monoclinic La2Ni7AlGe2 (space group P2/m) was studied in PBE, where its max. atomic spin moment m_s equals 0.000 μ_B.
Within PBE, tetragonal V3Au2Zn (space group I-42d) is found to have a max. atomic spin moment m_s of 1.610 μ_B.
CaMnF2I2 (space group R-3m) (on the lattice of CaHgF2I2) was studied in LDA, where its max. atomic spin moment m_s equals 4.888 μ_B.
Within PBE+U, trigonal LiTlCrF6 (space group P-3) is found to have a max. atomic spin moment m_s of 2.880 μ_B.
trigonal LaMnSbO6 (space group P-31c) was studied in r²SCAN, where its max. atomic spin moment m_s equals 2.880 μ_B.
Within r²SCAN, hexagonal LaCeBr6 (space group P-6) is found to have a max. atomic spin moment m_s of 0.962 μ_B.
rutile-type NiF2 (+1.6% uniaxial strain along [110], other dimensions held) was studied in PBEsol, where its max. atomic spin moment m_s equals 1.619 μ_B, its energy difference ΔE with respect to the unstrained lattice equals 1.400 meV/atom and its tension-positive uniaxial stress equals 3.475 GPa. As measured, unstrained NiF2 (tetragonal, P42/mnm) has an ordered moment of 2 μB (for Ni, 23 K).
Within PBEsol, orthorhombic PbBiFeTiO6 (space group Imm2) (+3% biaxial strain in the (001) plane) is found to have a max. atomic spin moment m_s of 3.880 μ_B, an energy difference ΔE with respect to the unstrained lattice of 10.68 meV/atom and an average in-plane normal stress (+ tensile, − compressive) of 4.325 GPa.
Within PBE+U, triclinic Sr3NbV2O9 (space group P1) is found to have a max. atomic spin moment m_s of 1.730 μ_B.
Within r²SCAN, monoclinic Li2CrO3 (space group C2/c) is found to have a max. atomic spin moment m_s of 2.000 μ_B.
A-Gd2O3 (-3% uniaxial strain along [11-20], other dimensions held) was studied in PBE, where its max. atomic spin moment m_s equals 6.877 μ_B.
tetragonal MnS (space group I-4m2) was studied in HSE06, where its max. atomic spin moment m_s equals 4.205 μ_B. Experiment gives MnS (α, Fm-3m) an ordered moment of 5 μB (for Mn, 4.2 K).
Within r²SCAN, tetragonal AgCoNbO4 (space group P4322) is found to have a max. atomic spin moment m_s of 2.650 μ_B.
Within PBE+D2, monoclinic CoCl2 (space group C2/m) (remark: not the ground state) is found to have a max. atomic spin moment m_s of 2.427 μ_B. As measured, CoCl2 (rhombohedral, R-3m) has an ordered moment of 3.1 μB (for Co, neutron diffraction).
monoclinic Ag2Mn9O19 (space group C2/m) was studied in r²SCAN, where its max. atomic spin moment m_s equals 3.570 μ_B.
Within LAK, wolframite-type FeWO4 (spins alternating (001) planes) is found to have a max. atomic spin moment m_s of 3.767 μ_B. Experimentally, FeWO4 (P2/c) has an ordered moment of 4.75 μB (for Fe, at 30 K, by neutron diffraction, on a powder).
Within PBE+U, tetragonal Na6MnO5 (space group I4mm) is found to have a max. atomic spin moment m_s of 3.180 μ_B.
orthorhombic MnAlF5 (space group Cmcm) (spins alternating (001) planes) was studied in PBEsol, where its max. atomic spin moment m_s equals 4.477 μ_B and its energy referenced to the solution from a ferromagnetic initial guess equals 1.87 meV per Mn atom. Measurements on MnAlF5 (phase not stated) find an ordered moment of 4.05 μB (for Mn, 1.2 K).
monoclinic VLiI2F (space group C2/m) (on the lattice of VCuI2F) was studied in PBEsol, where its max. atomic spin moment m_s equals 1.962 μ_B.
Within HSE06, hexagonal perovskite RbNiCl3 (-3% biaxial strain in the (0001) plane, other dimensions held) is found to have a max. atomic spin moment m_s of 1.617 μ_B. As measured, unstrained RbNiCl3 (hexagonal, P63/mmc) has an ordered moment of 1.5 μB (for Ni, 4.2 K).
cubic CdCoCr4O8 (space group F-43m) was studied in PBE+U, where its max. atomic spin moment m_s equals 2.970 μ_B.
rhombohedral AlFeO3 (space group R3c) was studied in HSE06 (remark: not the ground state), where its max. atomic spin moment m_s equals 4.222 μ_B.
Within PBEsol, orthorhombic YCrO3 (space group Pnma) (+1.2% shear strain between [100] and [001]) (remark: not the ground state) is found to have a max. atomic spin moment m_s of 2.319 μ_B, an energy difference ΔE with respect to the unstrained lattice of 0.571 meV/atom and a σ_shear of 1.424 GPa. In the lab, YCrO3 (Pnma) shows an ordered moment of 2.45 μB (for Cr, at 12 K, by neutron diffraction, on a powder).
rhombohedral CrVO3 (space group R32) (+1% biaxial strain in the (0001) plane) was studied in PBE+U (remark: doubtful: the run may have ended in a false, metastable or unconverged electronic or spin state), where its max. atomic spin moment m_s equals 2.814 μ_B.